Q: What does DFT-LDA give for the (11-20) Co2Cu5 surface (R-3m, #166) (5.0 Å film)?
A: The electronic DOS in a window of about ±0.2 eV centered on the Fermi energy is 0.653 states/eV per atom and the largest local spin magnetic moment μ_spin is 1.794 Bohr magnetons.

Task: estimate the DFT (PBEsol) result for a neutral carbon self-interstitial in Al3C3Hf4Nb2 (C2/c, #15) (24-atom cell, from the pure elements) (remark: doubtful: the cell, or its vacuum, may be too small for this result).
Answer: E_form 1.13 eV

Task: estimate the r2SCAN+rVV10 result for Al substituting for Sb in tetradymite-type Sb2SeTe2 (R-3m) (1 in 14).
Answer: substitutional energy -1.04 eV

Q: What does r2SCANh give for a neutral tellurium vacancy (site 4 of 9) in Bi3SbSc2Te9 (P1, #1) (30-atom cell)?
A: The computed largest Eg near the Fermi energy is 0.877 eV and the computed electronic gap between occupied and empty levels is 0.877 eV.

Q: What does r2SCAN meta-GGA give for Pb5STe4 (C2/m) (remark: doubtful)?
A: The directional harmonic mean hole mass ⟨1/mh*⟩⁻¹ is 0.148 m_e.

Q: What does r2SCAN meta-GGA give for CoCuAl2 (Fm-3m)?
A: The cell length a is 5.776 angstrom.

Q: What does DFT (PBEsol) give for orthorhombic InS (Pnnm, #58)?
A: The cell length a is 4.365 angstrom, the b-axis lattice constant is 10.70 angstrom and the unit cell dimension c is 3.949 angstrom.
Experimentally, it has a = 4.443, b = 10.642, c = 3.94 Å (diffraction, on the paper's own axes).

Q: What does r2SCAN meta-GGA give for LaTi2Zn9 (R-3m)?
A: The enthalpy of formation is -0.29 eV atom⁻¹.